DFT results

With rev-vdW-DF2, we obtain for GaGe2InTe5 (P3m1) a DOS within ~0.2 eV of E_F of 0.360 states/eV per atom.
With PBE, we obtain for SrPbZr2O6 (I-42m) (-1.5% biaxial strain in the (001) plane) (remark: doubtful) a CBM effective mass of 0.51 m_e.
Calculations on Sn2GeSi (Pm) (+1.2% shear strain between [010] and [100]) with PBE yield a DOS within ~0.4 eV of E_F of 0.094 states/eV per atom, an E_strained − E_unstrained of 0.406 meV per atom and a τ of 0.379 GPa.
With LDA, we obtain for In2GaAs3 (P3m1) a compression modulus of 63 GPa.
With LDA, we obtain for Mn2P2S3Se3 (Cm) a largest local magnetic moment (spin contribution) of 4.414 Bohr magnetons. When MnPS1.5Se1.5 (alloy, layered rhombohedral, MnPSe3 type, R-3) is measured, the ordered moment is 4.37 μB (for Mn, 15 K, neutron magnetic PDF).
Calculations on rock-salt silver(I) bromide (Fm-3m) with PET-OMAD-S (machine-learned potential) (remark: without LO-TO splitting) yield an ω_max(Γ) of 89 1/cm. In experiments on it, the highest zone-centre phonon is 85 cm⁻¹ (25 K, far-infrared reflection).
With r2SCAN, we obtain for tungsten diphosphide (Pa-3) a formation energy of 0.38 eV atom⁻¹.
Calculations on MgZnO2 (P4/mmm) (-1.6% uniaxial strain along [110]) with PBE yield a static ε_r of 17.8.
With r2SCAN, we obtain for ordered GaP0.5Sb0.5 (P3m1) a cell volume per atom of 24.4 A^3/atom.
With LDA, we obtain for GeSiN2O (P21) (+1.2% biaxial strain in the (001) plane) a cell volume per atom of 12.9 A^3/atom.
With r2SCAN, we obtain for ordered Hf0.75Ti0.25B (Cmmm) (at 12 GPa) a DOS within ~0.2 eV of E_F of 0.465 states/eV per atom.
Calculations on SrAl2HfO6 (R32) (at 16 GPa) with PBEsol yield a CBM effective mass of 0.79 m_e.
With LDA (VWN), we obtain for ordered Zr0.5Ti0.5Si (Pmmm) (at 4 GPa) a DOS within ~0.2 eV of E_F of 0.505 states/eV per atom and a mean Fermi velocity ⟨v_F⟩ of 4.794 10⁵ m/s.
With LDA, we obtain for ordered Cd0.5Zn0.5S (P-4m2) a lowest zone-center optical phonon frequency (negative if imaginary) of 64.32 1/cm, an average electronic part of the relative permittivity of 6.365 and a long-wavelength index of refraction (isotropic average) of 2.523.
With PBEsol, we obtain for ordered Sn0.75Si0.25O2 (C2) (on the lattice of SiGe3O8) a CBM effective mass of 0.37 m_e.
With HSE06, we obtain for LiAsBr4 (C2/m) a calculated direct gap E_g,dir of 2.933 eV.